Calculated properties

* Cs3CuF6 [P-1, no. 2], under 4 GPa: SevenNet-l3i5 (machine-learned potential) (remark: doubtful; without LO-TO splitting) ω_max(Γ) 484 cm^-1
* L12 PtCo3: EAM (force field) K0 193 GPa
* zinc-blende CdTe [F-43m]: PBEsol volume per atom 34.2 Å3/atom [measured: volume = 34.01 Å³/atom (diffraction)]
* Lu2SiS [R-3m, no. 166]: HSE06 lowest zone-centre optic mode frequency (negative when imaginary) 94.82 cm^-1
* PtSe [R3m, no. 160]: PBEsol lowest zone-centre optic mode frequency (negative when imaginary) 79.65 cm^-1
* monoclinic zinc molybdate: HSE06 lattice constant a 4.701 angstrom, b lattice parameter 5.781 angstrom, lattice constant c 4.854 angstrom, theoretical density 5.674 g/cc, average nearest-neighbor distance 1.837 angstrom, lattice angle β of the conventional cell 90.53 ° [measured: a = 4.698, b = 5.738, c = 4.896 Å (single crystal, 293 K, single-crystal X-ray diffraction, on the paper's own axes); ZnMoO4 (P-1): density = 4.34 g/cm³]
* Hg4ZnSSe4 [R3m]: MACE-MPA-0 (machine-learned potential) K0 43 GPa
* Zn8SeTe7 [P3m1, no. 156], -1% biaxial strain parallel to (10-10): r²SCAN total energy per atom referenced to zero strain 1.724 meV per atom, mean in-plane stress σ∥ (positive = tensile) -1.002 GPa
* Sn3Ge2 [Imm2], at 2 GPa: PBEsol density of electronic states g(E) within roughly 0.2 eV on either side of the Fermi level 0.092 states/eV per atom
* Zn2In3GaO8 [R-3m, no. 166]: r2SCAN+D4 volume per atom 12.0 Å3/atom
* Sc3Hf2ZrP6 [C2/m, no. 12]: vdW-DF3-opt2 density of electronic states g(E) within roughly 0.4 eV on either side of the Fermi level 0.354 states/eV per atom
* MgTlSbCl6 [P312, no. 149]: r²SCAN (remark: doubtful) electron effective mass 1.21 mₑ
* Rb2AsCl5 [I4mm]: PBEsol εs 7.7
* InAl2GaP2Sb2 [Pm, no. 6]: PBEsol volume per atom 25.6 Å3/atom
* calcium oxide (CaO) [P63/mmc, no. 194]: PBEsol volume per atom 13.6 Å3/atom [measured: CaO (Fm-3m): volume = 13.91 Å³/atom (diffraction)]
* Li2BaTiO4 [I-42m, no. 121]: rigid-ion Morse (force field) elastic stiffness c44 21.35 GPa, Voigt-Reuss-Hill Poisson ratio ν_VRH 0.321, polycrystalline longitudinal sound velocity 5.242 km s⁻¹, transverse wave speed cT in a polycrystalline solid 2.690 km s⁻¹, Debye characteristic temperature from elastic data 377.8 K